Task: estimate the PBE0@PBE result for SnSi$_{3}$Ge$_{4}$ (#25) (remark: doubtful: the step to a band edge, which was taken from another method's bands, may not hold here).
Answer: theoretical band gap 1.36 eV

Task: estimate the HSE06@PBE result for Ta$_{3}$LaO$_{9}$ (#12) (+1.6% [001] uniaxial strain).
Answer: theoretical band gap 4.17 eV
In experiments on unstrained Ta3LaO9 (perovskite), the band gap is 3.87 eV.

Task: estimate the GGA-PBE result for MgKP (#129) ((110) plane strained biaxially by -3%).
Answer: theoretical band gap 1.72 eV

Task: estimate the HSE06@PBE result for HfS3 (P21/m) (-3% uniaxial strain along [001]).
Answer: theoretical band gap 1.97 eV
When unstrained HfS3 (ZrSe3 type, P21/m) is measured, the optical gap is 1.95 eV (diffuse reflectance spectroscopy).

Task: estimate the GGA-PBEsol result for ZrTiH2 (Pmmm).
Answer: theoretical band gap 0.00 eV

Q: What does LDA give for AlTi$_{2}$La$_{3}$O$_{9}$ (#123) (at p = 16 GPa)?
A: The theoretical band gap is 0.00 eV.

Task: estimate the HSE06@PBE result for Al4Te2SeS (P3m1) (at 4 GPa).
Answer: theoretical band gap 1.19 eV

Task: estimate the GGA-PBEsol result for cubic SnTiO3 (Pm-3m) (on the lattice of PbTiO3).
Answer: theoretical band gap 1.05 eV
In experiments on unstrained SnTiO3 (R-3), the band gap is 1.82 eV (powder, diffuse reflectance).

Task: estimate the HSE result for VAg$_{3}$O$_{4}$ (#2) ((001) plane strained biaxially by +3%).
Answer: theoretical band gap 2.14 eV

Task: estimate the LDA result for GeCr$_{2}$SiSe$_{6}$ (#146).
Answer: theoretical band gap 0.50 eV

Q: What does LDA give for cubic perovskite NaSbO$_{3}$?
A: The theoretical band gap is 0.00 eV.
When NaSbO3 (ilmenite, R-3) is measured, the band gap is 3.6 eV.

Task: estimate the r²SCAN result for C14 Os$_{2}$Zr ((0001) plane strained biaxially by -2.4%).
Answer: theoretical band gap 0.00 eV
In experiments on unstrained Os2Zr (P63/mmc), the band gap is 0 eV (a metal, no gap).